Simulation summary

1. Ru₂BaP₂ (I4/mmm, tetragonal): revPBE formation enthalpy -0.96 eV per atom
2. tin dioxide (Pca2₁, orthorhombic), in the ZrO₂ lattice: HSE06@PBE theoretical lowest direct bandgap 3.101 eV [measured: unstrained SnO2 (rutile, P42/mnm): band gap 3.5 eV]
3. Ge₃Si₅ (Pmm2, orthorhombic), under biaxial strain of +1.5% in the (001) plane: Tersoff (force field) (remark: without LO-TO splitting) top zone-centre optical mode 498 1/cm
4. β-magnesium pyrophosphate (C2/m, monoclinic), under biaxial strain of -1.6% in the (001) plane: DFT-PBEsol theoretical lowest direct bandgap 5.733 eV
5. Sn₅MgO₆ (P4mm, tetragonal): SevenNet-0+D3(BJ) (machine-learned potential) (remark: without LO-TO splitting) top zone-centre optical mode 590 1/cm
6. WHfO₄ (P2₁, monoclinic): PET-MAD-S 1.6 (machine-learned potential) average volume per atom 10.9 Å3/atom
7. RuNbN2 (Pmm2): DFT-PBE (remark: doubtful: it includes the strain energy of another functional's geometry) formation enthalpy -0.24 eV per atom
8. HfAl₂PbO₆ (P4/mmm, tetragonal): DFT-PBE theoretical lowest direct bandgap 3.024 eV
9. YHfCu2Si4 (P4mm): PET-MAD-S 1.6 (machine-learned potential) lowest optical-branch frequency at the BZ center (negative for an imaginary mode) 117.1 1/cm
10. nickel (Fm3̄m, cubic): DFT-PBEsol N(E) within ~0.2 eV of EF 1.627 states/eV per atom, ⟨vF⟩ 2.924 10⁵ m/s, degree of spin polarisation around EF -79.27 %, Hill shear modulus 111.4 GPa, VRH Young's modulus 288.4 GPa, single-crystal elastic constant C11 324.8 GPa [measured: shear modulus 80 GPa, Young's modulus 210 GPa (approximate), C11 247 GPa (fcc, 300 K)]
11. TaHfSi₂ (P4/mmm, tetragonal): r²SCAN+rVV10 formation enthalpy -0.32 eV per atom
12. zinc germanium nitride (R3̄m, rhombohedral): DFT-PBEsol a 2.957 angstrom, unit-cell edge length c 15.07 angstrom, density 7.249 g/cm^3, mean distance to the closest neighbouring atom 2.078 angstrom
13. In₄Au (C2/m, monoclinic): DFT-PBEsol a 6.177 angstrom, b-axis length 3.567 angstrom, unit-cell edge length c 11.11 angstrom, density 9.045 g/cm^3, mean distance to the closest neighbouring atom 2.931 angstrom, β (conventional cell) 100.2 degrees
14. GaAl3As3Sb (Cm), +3% shear strain between [001] and [010]: DFT (LDA) hole conductivity effective mass (directional harmonic mean) 0.178 m₀, ΔE vs. the undeformed cell 2.791 meV atom⁻¹, τ 1.252 GPa
15. NbMo (Pm-3m): r²SCAN+SOC N(E) within ~0.2 eV of EF 0.548 states/eV per atom, ⟨vF⟩ 8.727 10⁵ m/s, total energy with respect to the R3̄m structure -405.0 meV atom⁻¹
16. zincblende zinc oxide: rigid-ion Morse (force field) (remark: without LO-TO splitting) top zone-centre optical mode 472 1/cm [measured: ZnO (P63mc): highest zone-centre phonon 551.7 cm⁻¹ (single crystal, 10 K, inelastic neutron scattering)]
17. Mo₄TiTe₆Se₄ (P3m1, trigonal): vdW-DF-cx (remark: doubtful: the average over energy may be far from the value at the Fermi level itself, and can even change the other way) N(E) within ~0.4 eV of EF 0.564 states/eV per atom
18. VZrS₄ (P6̄m2, hexagonal), under biaxial strain of -0.5% in the (0001) plane: PBE+D3(BJ) average volume per atom 18.9 Å3/atom
19. rutile hafnium oxide (P4₂/mnm, tetragonal): DFT (LDA) theoretical lowest direct bandgap 3.844 eV [measured: HfO2 (monoclinic, P21/c): smallest direct gap 5.61 eV (powder, 300 K, diffuse reflectance)]
20. antiperovskite InSc₃C (Pm3̄m, cubic): DFT (r2SCAN) (remark: doubtful) N(E) within ~0.2 eV of EF 0.102 states/eV per atom
21. CrRe₂ (P3̄m1, trigonal), under biaxial strain of -1.2% in the (101̄0) plane: DFT-PBE average volume per atom 13.9 Å3/atom
22. Mg₄S₃Te (P3m1, trigonal): DFT-PBEsol Debye temperature from elastic constants 278.0 K
23. Ti3AlSi2 (P63/mmc): optB88-vdW theoretical band gap Eg 0.00 eV
24. SnMgLi₂ (P6₃/mmc, hexagonal): DFT-PBE formation enthalpy -0.32 eV per atom
25. InGa3Al2N6 (P3m1): HSE06+D3(BJ)-ATM theoretical band gap Eg 2.30 eV
26. ZrHf₂Si₃O₁₂ (P1, triclinic): WC effective mass of electrons 2.41 m₀
27. VTiZr₂C₄ (Pmmm, orthorhombic), +1% uniaxial strain parallel to [100]: DFT-PBE average volume per atom 11.5 Å3/atom
28. Al₃P₂As (P3m1, trigonal), under biaxial strain of +1.6% in the (0001) plane: DFT-PBE static dielectric constant κ 11.0
29. SnZrSe₄, atomically thin sheet, in-plane strain: +1.6%, biaxial: DFT-PBEsol N(E) within ~0.2 eV of EF 0.209 states/eV per atom
30. ScVCd (I4mm): DFT (r2SCAN) (remark: doubtful: it includes the strain energy of another functional's geometry) formation enthalpy 0.14 eV per atom
31. Zn₄CuMn₃ (Cmmm, orthorhombic), sheared by +2.4% between the [010] and [001] axes: DFT-PBEsol magnetic moment 1.03 Bohr magnetons per atom
32. Si11C (Pm), +1% biaxial strain in the (001) plane, other dimensions held: DFT (r2SCAN) mean distance to the closest neighbouring atom 2.214 angstrom, minimum first-shell coordination distance d_min of Si 1.945 angstrom, longest Si bond length in the first coordination shell 2.472 angstrom